When unstrained SiC (R3m) is measured, the volume is 10.33 Å³/atom (diffraction). At the DFT (PBEsol) level, 27H-SiC (under uniaxial strain of -0.5% in the [11-20] direction) shows an average volume per atom of 10.3 A^3/atom.

At the r2SCAN+SOC level, Zr2S in P63/mmc (at 2.5 GPa) shows an average volume per atom of 20.0 A^3/atom.

According to PET-OMat-S (machine-learned potential), HgIn4Sb4Se in R3m (under uniaxial strain of +1.6% in the [11-20] direction) has an average volume per atom of 35.8 A^3/atom.

When unstrained SiO2 (P43212) is measured, the volume is 13.22 Å³/atom (293 K, diffraction). According to DFT (PBEsol), keatite (SiO2) (under uniaxial strain of -0.75% in the [001] direction) has an average volume per atom of 14.3 A^3/atom.

At the r2SCAN meta-GGA level, TaCu3 in P-6m2 shows an average volume per atom of 13.6 A^3/atom.

According to DFT (PBEsol), KVO2 in C2/m has an average volume per atom of 11.8 A^3/atom.

According to r2SCAN+SOC, Mg4La2PtCd in Amm2 has an average volume per atom of 25.0 A^3/atom.

At the MS-B86bl level, MgAg5P in P4/mmm shows an average volume per atom of 17.9 A^3/atom.

At the PET-OMAD-S (machine-learned potential) level, Zr4NbC3N2 in R-3m shows an average volume per atom of 12.0 A^3/atom.

At the MACE-MPA-0 (machine-learned potential) level, Lu3S4 in I-43d shows an average volume per atom of 19.3 A^3/atom.

At the r2SCAN+rVV10 level, MnPtP in P4/nmm (remark: doubtful) shows an average volume per atom of 15.2 A^3/atom.

According to PET-OMat-S (machine-learned potential), Ti3Mo3C4 in P3m1 has an average volume per atom of 12.3 A^3/atom.